DFT results

Si5C3 (space group I-42m), +3% uniaxial strain along [001] by MS-PBEl -> energy relative to the unstrained cell 8.450 meV/atom, uniaxial stress, positive in tension 7.391 GPa
C1 Hf3 N4 Ti2 (space group P-6m2, No. 187) by PET-OMat-S (machine-learned potential) -> elastic constant C44 34.58 GPa, Poisson's ratio (Hill average) 0.323
Co1 Ga3 Ni2 (space group P4/mmm, No. 123), at 8 GPa by r2SCAN -> lowest optical phonon at the zone centre (negative if imaginary) 120.6 cm⁻¹
ZnCdSi2As4 (space group I-4) by r2SCAN -> mean electron mass 0.10 m_e
Al2 C1 S1 (space group I-42d, No. 122) by PBEsol -> long-wavelength refractive index (mean over directions) 2.587
CrFeCoSn (space group F-43m) by LDA -> volume 12.4 Å³/atom
Nb1 Pt2 Zn1 (space group P4/mmm, No. 123) by r2SCAN -> density of states within about 0.4 eV of the Fermi level 0.795 states/eV per atom, highest zone-centre vibration of the computed cell 232.9 cm⁻¹, energy of mixing from NbPt and ZnPt in the P4/mmm structure 263.4 meV/atom
La1 Rb2 S4 Sc1 (space group P-3m1, No. 164) by PET-MAD-S 1.6 (machine-learned potential) -> energy of formation -2.08 eV/atom
Cs3Cd2Cl7 (space group I4/mmm) by LC-ωPBE -> calculated band gap 9.01 eV; vs experiment: Cs3Cd2Cl7 (Ruddlesden-Popper n=2, I4/mmm): optical gap 4.7 eV (nanostructure, diffuse reflectance UV-vis)
beta-NaS (space group P63/mmc), +2% biaxial strain in the (0001) plane by LDA -> calculated band gap 1.21 eV
Cd4 Hg1 Se2 Te3 (space group R3m, No. 160) by PBEsol -> lowest optical phonon at the zone centre (negative if imaginary) 17.93 cm⁻¹, mean lattice thermal conductivity at 300 K 1.928 W/(m K), lattice thermal conductivity across the c axis at 300 K 2.231 W/(m K), mean lattice thermal conductivity at 300 K with a single isotope of each element 1.943 W/(m K)
Ba3Cd3SbAs2H3 (space group R3), on the lattice of Ba3Mg3SbAs2H3 by r2SCAN -> calculated smallest direct gap 1.480 eV